BaCO3 in R3m by GGA-PBEsol → bulk modulus K 48 GPa; vs experiment: BaCO3 (Pnma): bulk modulus 50.4 GPa (high-pressure X-ray diffraction)
SnRbAs in P63mc by GGA-PBEsol → bulk modulus K 27 GPa
Ti2CAs in R-3m by MACE-MPA-0 (machine-learned potential) → bulk modulus K 166 GPa
In2AlN2As in I-4m2 by GGA-PBEsol → bulk modulus K 110 GPa
In2IrLi in Fm-3m by GGA-PBEsol → bulk modulus K 119 GPa
half-Heusler BiNiY in F-43m by PET-OMAD-S (machine-learned potential) → bulk modulus K 87 GPa
MoTiC in R3m by SevenNet-l3i5 (machine-learned potential) → bulk modulus K 190 GPa
InB3P4 in P-43m by GGA-PBEsol → bulk modulus K 125 GPa